DFT results

* DyVO4 in I41/amd: MS2 unit cell dimension a 7.110 Å, unit-cell parameter c 6.253 Å; vs expt.: a = 7.143, c = 6.313 Å (zircon)
* Ba2SmInTe5 in Cmc21: r2SCAN unit cell dimension a 4.591 Å, unit-cell edge length b 20.568 Å, unit-cell parameter c 14.329 Å; vs expt.: a = 4.535, b = 20.151, c = 14.086 Å (153 K, diffraction, on the paper's own axes)
* MnNb2O6 in Pbcn: PBE+U unit cell dimension a 14.606 Å, unit-cell edge length b 5.879 Å, unit-cell parameter c 5.122 Å; vs expt.: a = 14.424, b = 5.761, c = 5.084 Å (diffraction, on the paper's own axes)
* body-centered tetragonal niobium dioxide in I4_1/a, #88: r2SCAN+D4 polycrystalline shear modulus G 91.6 GPa, tensile modulus (isotropic) 244 GPa, ν (polycrystalline) 0.331, C11 403 GPa, C12 123 GPa, C13 178 GPa; vs expt.: shear modulus = 97.7 GPa (tetragonal, 298 K, Hill average from single-crystal constants, ultrasonic pulse), Poisson's ratio = 0.319 (tetragonal, 296 K, Hill average from single-crystal constants, ultrasonic pulse), C11 = 433 GPa (295 K, ultrasonic velocities), C12 = 93 GPa (295 K, ultrasonic velocities), C13 = 171 GPa (single crystal, 293 K)
* tetragonal lanthanum oxychloride in P4/nmm, #129: HSE06+D3 V/N 19 A^3/atom; vs expt.: volume = 19.46 Å³/atom (diffraction)
* LaNi12B6 in Cmc21: r2SCAN+rVV10 longitudinal sound speed cl 6.65 km/s, transverse sound velocity 3.63 km/s, ΘD 558 K
* C15 TaV2 in Fd-3m: vdW-DF-cx compression modulus 210 GPa; vs expt.: bulk modulus = 194 GPa (C15, 298 K)
* La3Te4 in I-43d, #220: HSE06+D3 V/N 30 A^3/atom; vs expt.: volume = 31.88 Å³/atom (diffraction)
* marcasite-type ruthenium diarsenide: r2SCAN+D3 calculated direct band gap 0.97 eV
* cubic thallium manganese chloride: HSE06 V/N 26 A^3/atom
* sulvanite-type copper niobium selenide: r2SCAN0 formation enthalpy -0.7 eV atom⁻¹
* Ca2MgSi2O7 in P-421m: r2SCANh calculated bandgap 6.1 eV; vs expt.: optical gap = 7.0 eV (roughly, between 10 K and room temperature, from the excitation spectra of Eu²⁺)